rev-vdW-DF2 predicts that h-BN (space group P63/mmc) (+3.38% shear strain between [11-20] and [1-100]) has a CBM effective mass of 0.52 m0.
rev-vdW-DF2 predicts that Ta2Nb4C3 (space group #164) (+1.5% strain applied along the [1-100] axis) has an E_strain of 3.072 meV per atom and a tension-positive uniaxial stress of 4.494 GPa.
Experiment gives NbC (Fm-3m) a volume of 11.16 Å³/atom (diffraction). WC predicts that rocksalt niobium carbide (space group #225) has a volume per atom of 11.1 Å³ per atom.
In experiments on unstrained SiC (cubic, F-43m), the smallest direct gap is 6.0 eV (300 K). PBE predicts that 2H-SiC (space group P63mc) (+2% biaxial strain in the (0001) plane) has a calculated min. direct gap of 3.691 eV.
PBE predicts that LaGdV2O6 (space group #123) (remark: not the ground state; doubtful) has a density of states N(E) averaged over approximately EF ± 0.2 eV of 0.849 states/eV per atom and a near-EF spin polarization of 0.12 %.
PBEsol predicts that MgTiNi2Bi2 (space group R3m) (+1% biaxial strain in the (0001) plane) has an E_strain of 1.989 meV per atom and a mean in-plane stress (negative in compression) of 1.798 GPa.
PBEsol predicts that InAlSb2 (space group F-43m) has a total energy with respect to the P-4m2-ordered phase of 6.357 meV per atom.
r²SCAN gives a two-dimensional (2D) nanosheet of BiScSeTe2 an EA of 4.64 eV.
PBEsol predicts that FeCo4Ni (space group P3m1) (+1% biaxial strain in the (0001) plane, other dimensions held) has a mean nearest-neighbor separation of 2.451 Å, a minimum distance from Co to its nearest neighbors of 2.435 Å and a longest center-to-vertex distance in the Co coordination polyhedron of 2.527 Å.
SevenNet-l3i5 (machine-learned potential) gives MnSb2FeO6 (space group #146) a volume per atom of 13.2 Å³ per atom.
Experiment gives unstrained Li2W2O7 (P-1) an optical gap of 4.03 eV (powder, absorption onset in UV-Vis diffuse reflectance). HSE06@PBE predicts that lithium ditungstate (Li2W2O7) (space group #2) (+2% biaxial strain in (001), no Poisson relaxation) has a calculated bandgap energy of 5.35 eV.
PBE+D3(BJ) gives Hf2ZrS6 (space group #12) (-3% isotropic strain within the (001) plane) a minimum optical phonon frequency ω_min at the Γ point (imaginary modes negative) of 55.47 cm-1.